{"formula": "HoNi4Au", "sg": "F-43m", "xc": "PBEsol+DMFT", "largest long-lived d-shell local moment in the paramagnetic state [Bohr magnetons]": 0.192, "maximum instantaneous local moment of a d shell [Bohr magnetons]": 1.015}
{"formula": "CsMg2Zn2As3", "sg": "P-4m2", "case": "neutral cesium vacancy, 32-atom supercell, elemental reference states", "xc": "r²SCAN+D3(BJ)-ATM", "energy of formation [eV]": 3.27}
{"formula": "V3PO7", "sg": "R3m", "xc": "DFT (PBEsol)", "bulk modulus B0 [GPa]": 161}
{"formula": "CaMgAg5", "sg": "I-4m2", "xc": "DFT (PBEsol)", "Voigt–Reuss–Hill shear modulus [GPa]": 25.88, "E_VRH [GPa]": 69.82, "elastic constant C11 [GPa]": 109.0, "elastic constant C12 [GPa]": 72.81, "elastic constant C13 [GPa]": 47.17, "elastic constant C33 [GPa]": 141.4}
{"formula": "BaNb7O9", "sg": "P4/mmm", "case": "Ag substituting for Nb (site 3 of 3), 7.14% Ag", "xc": "r²SCAN+SOC", "electronic DOS in a window of about ±0.4 eV centered on the Fermi energy [states/eV per atom]": 0.290}
{"formula": "Ag2CdSiS4", "sg": "Pmn2_1", "xc": "rSCAN", "calculated band gap Eg [eV]": 1.46, "experimental value": "band gap = 2.56 eV (powder, diffuse reflectance)"}
{"formula": "TiAl2", "sg": "P63/mmc", "case": "(10-10) surface, 4.4 Å film", "xc": "PET-OMAD-S (machine-learned potential)", "surface energy per unit area [J/m2]": 1.58}
{"formula": "Sc4TiAl3", "sg": "P4/mmm", "xc": "HSEsol", "electronic DOS in a window of about ±0.4 eV centered on the Fermi energy [states/eV per atom]": 0.377, "electron spin polarization in an energy window around EF [%]": -5.18, "maximum atom-resolved spin moment [Bohr magnetons]": 1.973}
{"formula": "La3CSb", "sg": "Pm-3m", "case": "Y substituting for La, 1 in 24", "xc": "HSE06 hybrid DFT", "substitution energy [eV]": -0.06}
{"formula": "alpha-RbN3", "xc": "r2SCAN meta-GGA", "calculated largest energy gap near the Fermi level [eV]": 4.703, "calculated E_LUMO − E_HOMO [eV]": 4.703}
{"formula": "(100) ordered CdSe0.6Te0.4 surface", "sg": "I-4m2", "case": "4.4 Å thick film", "xc": "DFT (PBEsol)", "CBM depth below vacuum [eV]": 3.73}
{"formula": "SrPb2Te2Se", "sg": "C2", "xc": "HSE06 hybrid DFT", "mean nearest-neighbour (NN) distance of tellurium for a coordination number of 6 [Å]": 3.268, "mean nearest-neighbour (NN) distance of selenium for a coordination number of 6 [Å]": 3.166}
{"formula": "(010) α-PbO2 surface", "case": "8.9 Å thick film", "xc": "HSE12s", "calculated smallest valence-to-conduction band gap at the same k-point [eV]": 1.503}
{"formula": "HfNb2Al2", "sg": "P4/mbm", "case": "silicon substituting for aluminum, 1/12 substitution", "xc": "r2SCAN meta-GGA", "electronic DOS in a window of about ±0.4 eV centered on the Fermi energy [states/eV per atom]": 0.575}
{"formula": "L21 VRu2Ga", "case": "neutral gallium antisite on the vanadium site, 32-atom supercell, elemental reference states", "xc": "r2SCAN meta-GGA", "energy of formation [eV]": 0.83}
{"formula": "(100) Sr2Mn3As2O2 surface", "sg": "I4/mmm", "case": "7.8 Å thick film", "xc": "HSE06 hybrid DFT", "net magnetic moment μ [μ_B/atom]": 1.49}
{"formula": "(110) IrNiCu2 surface", "sg": "P4mm", "case": "7.4 Å thick film", "xc": "HSE12s", "remark": "doubtful: it includes the strain energy of another functional's geometry", "surface energy per unit area [J/m2]": 1.91}
{"formula": "(100) LaNi2Si2 surface", "sg": "P4/nmm", "case": "8.1 Å thick film", "xc": "HSE06 hybrid DFT", "electronic DOS in a window of about ±0.2 eV centered on the Fermi energy [states/eV per atom]": 0.258}
{"formula": "(10-10) PtAgBi2 surface", "sg": "P-3m1", "case": "3.8 Å thick film", "xc": "r2SCAN meta-GGA", "electronic DOS in a window of about ±0.2 eV centered on the Fermi energy [states/eV per atom]": 0.253}
{"formula": "Hf2GeSb", "sg": "R3m", "case": "bismuth substituting for antimony, 1/13 substitution", "xc": "DFT (PBEsol)", "substitution energy [eV]": 0.72}
{"formula": "SrGe", "case": "(001)-oriented film, thickness ≈ 10 Å, Ba substituted for the outermost Sr", "xc": "DFT (PBEsol)", "electronic DOS in a window of about ±0.2 eV centered on the Fermi energy [states/eV per atom]": 0.627}
{"formula": "TaVCuPtPd12", "sg": "Immm", "xc": "HSE06 hybrid DFT", "electronic DOS in a window of about ±0.4 eV centered on the Fermi energy [states/eV per atom]": 0.451, "enthalpy of mixing ΔH_mix from the I4/mmm end members V2CuPtPd12 and Ta2CuPtPd12 [meV atom⁻¹]": -0.610}
{"formula": "HPN2", "sg": "P2_12_12_1", "case": "neutral nitrogen vacancy (2-fold site), 32-atom supercell, elemental reference states", "xc": "mBEEF", "remark": "doubtful: it includes the strain energy of another functional's geometry", "energy of formation [eV]": 3.53}
{"formula": "Sn3F8", "sg": "P2_1/c", "case": "indium substituting for tin (6-fold site), 1/12 substitution", "xc": "DFT-LDA", "calculated largest energy gap near the Fermi level [eV]": 3.006, "calculated E_LUMO − E_HOMO [eV]": 0.000}
{"formula": "Fe2HfSi2", "sg": "Pbcm", "case": "(010) surface, 3.5 Å film", "xc": "TM", "remark": "doubtful", "net magnetic moment μ [μ_B/atom]": 0.19}
{"formula": "(100) Ag2Al surface", "sg": "P4/nmm", "case": "10.0 Å thick film", "xc": "AM05", "remark": "doubtful: it includes the strain energy of another functional's geometry", "surface energy per unit area [J/m2]": 1.24}
{"formula": "Nb5W2", "sg": "I4/mmm", "case": "(100) surface, 6.4 Å film", "xc": "HSE06 hybrid DFT", "remark": "doubtful: it includes the strain energy of another functional's geometry", "surface energy per unit area [J/m2]": 3.15}
{"formula": "Ba2Pt5Au5", "sg": "Pmmm", "case": "silver substituting for gold (6-fold site), 1/10 substitution", "xc": "PET-OMat-S (machine-learned potential)", "substitution energy [eV]": 0.27}
{"formula": "ScCoAl5", "sg": "P4/mmm", "case": "neutral aluminum antisite on the scandium site, cell size N_atoms = 28", "xc": "r²SCAN+rVV10", "electronic DOS in a window of about ±0.4 eV centered on the Fermi energy [states/eV per atom]": 0.368}
{"formula": "Sc6As2P3S", "sg": "P-1", "case": "zirconium substituting for scandium (next to 1 As, 3 P and 2 S), 1/18 substitution", "xc": "HSE06 hybrid DFT", "electronic DOS in a window of about ±0.4 eV centered on the Fermi energy [states/eV per atom]": 0.189}
{"formula": "GeSbTe3", "sg": "P21/m", "xc": "revTPSS", "remark": "doubtful: it includes the strain energy of another functional's geometry", "heat of formation [eV atom⁻¹]": -0.09}
{"formula": "In6N5As", "sg": "P3m1", "case": "neutral indium vacancy (site 6 of 6), cell size N_atoms = 36", "xc": "DFT (PBEsol)", "remark": "doubtful: the moment doesn't fit the electron count, so bands are partly filled on this k-mesh", "total spin moment per cell [Bohr magnetons]": 1.376, "maximum atom-resolved spin moment [Bohr magnetons]": 0.322}